| crystal | space group | system | theory | remark | ionization potential [eV] | expt. |
|---|---|---|---|---|---|---|
| PSe3Sr | - | 2D sheet | GGA-PBE | - | 5.9 | - |
| Pb3S2Se | I4/mmm, #139 | (110)-oriented surface, 9.0 Å film | LAK | - | 4.5 | - |
| 3R-S2W | - | 2D sheet, 2 layers | LDA | doubtful | 5.4 | S2W (R3m): ionisation energy = 5.74 eV (film, 1 layer) |
| BiGeSbTe4 | R3m, #160 | 2D sheet, 1 layer | vdW-DF | doubtful | 5.2 | - |
| w-AlN | - | (10-10)-oriented surface, 13.5 Å film | vdW-DF-cx | - | 5.7 | AlN (P63mc): ionisation energy = 9.5 eV (air-exposed epitaxial film, unchanged after sputter and anneal, synchrotron ARUPS) |
| GeSb2Te4 | - | sheet | GGA-PBEsol | doubtful | 5.0 | - |
| CdS2Sn | R3m, #160 | 2D sheet, 1 layer | r2SCAN+D3(BJ) | doubtful | 5.5 | - |
| BeO2Zn | P3m1, #156 | (11-20)-oriented surface, 8.9 Å film | PW91 | - | 5.9 | - |
| AuBr | P42/ncm, #138 | 2D sheet, 1 layer | MS2 | - | 5.3 | - |
| S4SnZr | - | 2D sheet | LDA | - | 6.6 | - |
| GaInSe2 | Cm, #8 | 2D sheet, 1 layer | r²SCAN | doubtful | 6.1 | - |
| Hf2TiS6 | C2/m | sheet, 1 layer | r²SCAN | - | 6.5 | - |
| N2OTi2 | Cmc21, #36 | (010)-oriented surface, 9.1 Å film | GGA-PBE | - | 4.7 | - |
| Cs2GeCl6 | - | (111) film, about 11 Å thick, with Li for the outermost Cs | GGA-PBE | - | 7.7 | - |
| MgSe2Zn | R3m, #160 | (11-20)-oriented surface, 12.2 Å film | GGA-PBEsol | - | 5.9 | - |
| HgSeTeZn | R3m, #160 | (11-20)-oriented surface, 4.2 Å film | GGA-PBE | - | 5.3 | - |